| crystal | space group | system | experimental value | theory | remark | result |
|---|---|---|---|---|---|---|
| Sc5Al2N7 | I-4m2, No. 119 | C_N (site 3 of 4), 7.14% C-doped | - | DFT-PBEsol | - | theoretical widest gap near the Fermi level 0.765 eV; theoretical gap between filled and empty levels 0.423 eV |
| SnSSe | P-3m1, No. 164 | (0001) biaxial strain ε∥ = -0.8%, ordered-cell indexing | SnSSe (alloy, P-3m1): band gap 1.59 eV (nanostructure, diffuse reflectance) | r2SCAN+D3(BJ)-ATM | - | theoretical widest gap near the Fermi level 1.193 eV; theoretical gap between filled and empty levels 1.193 eV |
| Al2In3ScN6 | P3m1, No. 156 | O_N (next to 3 Al and 1 In), on 1 of 24 sublattice sites | - | DFT-PBE | doubtful: the moment doesn't fit the electron count, so bands are partly filled on this k-mesh | theoretical widest gap near the Fermi level 0.574 eV; theoretical gap between filled and empty levels 0.000 eV |
| GaLiSSe | P3m1, No. 156 | V_S^{×}, 36 atoms/cell | - | DFT-PBEsol | - | theoretical widest gap near the Fermi level 0.739 eV; theoretical gap between filled and empty levels 0.000 eV |
| defect chalcopyrite In2ZnTe4 | - | Sn_In (site 1 of 2), -1.6% biaxial strain in the (001) plane, 1/10 doping | undoped In2ZnTe4 (I-4): band gap 1.4 eV (indirect, photoconductivity) | DFT-PBE | - | theoretical widest gap near the Fermi level 0.520 eV; theoretical gap between filled and empty levels 0.000 eV |
| 6H-SiC | P63mc | neutral C vacancy (site 1 of 3), 48-atom cell | undoped SiC (α (mainly 6H), P63mc): band gap 2.86 eV (298 K) | DFT-PBEsol | - | theoretical widest gap near the Fermi level 0.790 eV; theoretical gap between filled and empty levels 0.247 eV |
| Al4Se3S | P3m1 | neutral Se interstitial, 32-atom cell | - | PBE+D3 | - | theoretical widest gap near the Fermi level 1.058 eV; theoretical gap between filled and empty levels 1.058 eV |
| MoW3Se4Te4 | Pmm2, No. 25 | - | - | r2SCAN0 | - | theoretical widest gap near the Fermi level 1.917 eV; theoretical gap between filled and empty levels 1.917 eV |
| CuAu-I Ga0.5Al0.5As | - | - | - | mBJ | - | theoretical widest gap near the Fermi level 1.858 eV; theoretical gap between filled and empty levels 1.858 eV |
| HfSe2 | - | sheet | - | hybrid DFT (HSE06) | - | theoretical widest gap near the Fermi level 1.187 eV; theoretical gap between filled and empty levels 1.187 eV |
| Al2Mg3N4 | C2/c, No. 15 | - | - | hybrid DFT (HSE06) | - | theoretical widest gap near the Fermi level 3.909 eV; theoretical gap between filled and empty levels 3.909 eV |
| 2H-WSe2 | - | Se_i^{×}, 24 atoms/cell | undoped WSe2 (P63/mmc): band gap 1.2 eV (indirect) | HSE06@PBE | - | theoretical widest gap near the Fermi level 0.904 eV; theoretical gap between filled and empty levels 0.904 eV |
| SnZnMgSe4 | I-4, No. 82 | Au_Mg, on 1 of 5 sublattice sites | - | DFT-PBEsol | doubtful: the moment doesn't fit the electron count, so bands are partly filled on this k-mesh | theoretical widest gap near the Fermi level 0.697 eV; theoretical gap between filled and empty levels 0.000 eV |
| AlGaO3 | R32, No. 155 | Pb_Ga, on 1 of 8 sublattice sites | AlGaO3 (alloy, R-3c): band gap 6.45 eV (film, XPS energy-loss onset) | vdW-DF-C09 | - | theoretical widest gap near the Fermi level 1.893 eV; theoretical gap between filled and empty levels 0.000 eV |
| HfSiO4 | Cmmm, No. 65 | P_O (next to 1 Si), 25% P-doped | undoped HfSiO4 (amorphous): band gap 6.0 eV | HSE06+D3(BJ)-ATM | doubtful | theoretical widest gap near the Fermi level 0.705 eV |
| LaRbS2 | R-3m, No. 166 | V_La^{×}, 28 atoms/cell | LaRbS2 (R-3m): optical gap 3.84 eV (at room temperature, from photoluminescence excitation spectra, on an Eu-doped single crystal) | PBE0 | - | theoretical widest gap near the Fermi level 2.361 eV; theoretical gap between filled and empty levels 1.710 eV; net spin moment of the cell 3 μB; largest spin moment on one atom 0.342 μB |
| K2NiF4-type ZrBa2O4 | - | Sb_Zr, on 1 of 5 sublattice sites | - | DFT-PBEsol | - | theoretical widest gap near the Fermi level 2.532 eV; theoretical gap between filled and empty levels 0.267 eV |
| stishovite (SiO2) | P42/mnm | - | optical gap 8.75 eV (single crystal, 290 K, optical absorption threshold) | PBE0@PBE | - | theoretical widest gap near the Fermi level 8.256 eV; theoretical gap between filled and empty levels 8.256 eV |
| Ba3SrMo4O16 | P1 | - | - | HSE06@PBE | - | theoretical widest gap near the Fermi level 5.794 eV; theoretical gap between filled and empty levels 5.794 eV |
| GaAl3N4 | P-43m | - | Al0.75Ga0.25N (alloy, wurtzite, P63mc): band gap 5.25 eV (film, 300 K, deep-UV photoluminescence) | mBJ | - | theoretical widest gap near the Fermi level 4.582 eV; theoretical gap between filled and empty levels 4.582 eV |
| FeBr3 | R-3 | neutral Br interstitial, 32-atom cell | - | rev-vdW-DF2 | - | theoretical widest gap near the Fermi level 0.219 eV; theoretical gap between filled and empty levels 0.000 eV |
| ordered In0.6Ga0.4N | Cm, No. 8 | Zr_In (site 1 of 3), on 1 of 9 sublattice sites | - | DFT-PBEsol | - | theoretical widest gap near the Fermi level 0.460 eV; theoretical gap between filled and empty levels 0.000 eV |
| ordered InP0.4As0.6 | Cm, No. 8 | Hg_In (next to 3 As and 1 P), on 1 of 15 sublattice sites | InP0.4As0.6 (alloy, F-43m): band gap 0.79 eV (film, 77 K, photoluminescence) | DFT (r2SCAN) | - | theoretical widest gap near the Fermi level 0.224 eV; theoretical gap between filled and empty levels 0.000 eV |
| CaCl2 | Fm-3m, No. 225 | Te_Cl, on 1 of 32 sublattice sites | undoped CaCl2 (Pnnm): band gap 10.5 eV (single crystal, XPS and quantum yield) | MS2 | - | theoretical widest gap near the Fermi level 3.677 eV; theoretical gap between filled and empty levels 0.000 eV |
| GeSi5 | C2/m, No. 12 | - | - | SCAN | - | theoretical widest gap near the Fermi level 0.569 eV; theoretical gap between filled and empty levels 0.569 eV |
| body-centered tetragonal Li3BN2 | - | O_N, on 1 of 8 sublattice sites | - | DFT-PBEsol | doubtful | theoretical widest gap near the Fermi level 1.348 eV |
| La2O3 | C2/m | N substituting for O (4-fold site), under -2.4% of biaxial strain in the (10-10) plane, 1 in 24 | undoped La2O3 (P-3m1): band gap 5.4 eV | hybrid DFT (HSE06) | - | theoretical widest gap near the Fermi level 2.596 eV; theoretical gap between filled and empty levels 2.082 eV; net spin moment of the cell 1 μB; largest spin moment on one atom 0.685 μB |
| ordered AlP0.2As0.8 | I-4m2, No. 119 | Pb_Al (site 3 of 3), on 1 of 25 sublattice sites | - | PBE0 | - | theoretical widest gap near the Fermi level 1.455 eV; theoretical gap between filled and empty levels 1.186 eV; largest spin moment on one atom 0.111 μB |
| HfSiC2 | P3m1, No. 156 | - | - | HSE06@PBE | - | theoretical widest gap near the Fermi level 1.651 eV; theoretical gap between filled and empty levels 1.651 eV |
| MgCdZnO3 | P-3m1 | - | - | HSE06@PBE | - | theoretical widest gap near the Fermi level 2.002 eV; theoretical gap between filled and empty levels 2.002 eV |
| CdCl2 | - | Br_Cl in a sheet, on 1 of 24 sublattice sites | - | hybrid DFT (HSE06) | - | theoretical widest gap near the Fermi level 5.040 eV; theoretical gap between filled and empty levels 5.040 eV |
| wurtzite AlN | P63mc | - | band gap 5.9 eV (hexagonal, 293 K) | HSE06@PBE | - | theoretical widest gap near the Fermi level 5.527 eV; theoretical gap between filled and empty levels 5.527 eV |